P42/mnm TaO2(100) on Pnma SnSe(100) was studied in r2SCAN+rVV10 with HSE06 band edges (remark: this method failed a lab check: a barrier's change between two metals on one substrate), where its φ$_{Bn}$ equals -0.132 eV and its φ$_{Bp}$ equals 1.12 eV.

In the lab, ZnCr2O4 (Fd-3m) shows a volume of 10.32 Å³/atom (298 K, diffraction). zincochromite (ZnCr$_{2}$O$_{4}$) was studied in r2SCAN meta-GGA, where its atomic volume equals 10.3 A^3/atom.

Ca2Sn3O8 (C2/m) was studied in r2SCAN meta-GGA, where its density ρ equals 5.20 g/cm3, its energy relative to competing phases equals 17 meV atom⁻¹ and its cohesive energy E$_{c}$ equals 5.16 eV atom⁻¹.

Within r2SCAN+rVV10, the Cmcm NiB(010)/Fm$\bar{3}$m CaTe(100) interface is found to have a minimum distance across the interface d$_{min}$ of 2.71 Å and a potential step due to the interface dipole of 1.76 eV.